Calculated properties

AgCNS (Pnnm), -1.5% biaxial strain in the (001) plane; HSE06; calculated smallest direct gap: 3.455 eV; energy relative to the unstrained cell: 0.604 meV/atom; mean in-plane stress, positive in tension: -0.294 GPa
Cs₂NaInI₄ (#10); HSE06; calculated smallest direct gap: 3.614 eV
strontium dioxide (SrO₂) (#71), constrained to the CaO₂ lattice; HISS; calculated smallest direct gap: 5.642 eV
MgYScHfO₆ (#146), under biaxial strain of -1.2% in the (0001) plane; DD-r2SCANH; calculated smallest direct gap: 7.650 eV
delafossite silver aluminium oxide (#166), under biaxial strain of +1% in the (0001) plane; vdW-DF; calculated smallest direct gap: 3.183 eV
Cs₃TaS₄ (#217), constrained to the Tl₃TaS₄ lattice; r2SCAN; calculated smallest direct gap: 3.031 eV
cadmium orthogermanate (Cd₂GeO₄) (#12); r2SCAN+rVV10; calculated smallest direct gap: 1.121 eV
K₂CuAuO₄ (#38); HSE06; calculated smallest direct gap: 2.767 eV
magnesium telluride (MgTe) (#136), under an applied pressure of 1 GPa; GLLB-SC; calculated smallest direct gap: 4.603 eV [experiment: MgTe (F-43m) at ambient pressure: band gap 3.6 eV]
In₂PbCl₆ (#146); r2SCAN; calculated smallest direct gap: 3.378 eV
Ge₅SSe₃Te (#160), under an applied pressure of 1.5 GPa; HSEsol+SOC; calculated smallest direct gap: 0.524 eV
AgSbS (#62); HSE06; calculated smallest direct gap: 0.898 eV
Mg₂CdZn₂O₅ (#44); DD-r2SCANH; calculated smallest direct gap: 3.664 eV
Mg₂Cd₂Se₂TeS (#1); r2SCAN; calculated smallest direct gap: 2.027 eV
BaSn₂Te₃ (#164); HSE06; calculated smallest direct gap: 1.162 eV
Mg2Si (Fm-3m), +2% biaxial strain in the (001) plane; HSE06; calculated smallest direct gap: 2.261 eV; energy relative to the unstrained cell: 7.287 meV/atom; mean in-plane stress, positive in tension: 2.663 GPa [experiment: unstrained Mg2Si (Fm-3m): smallest direct gap 2.17 eV (roughly, at 77 K, by reflectivity)]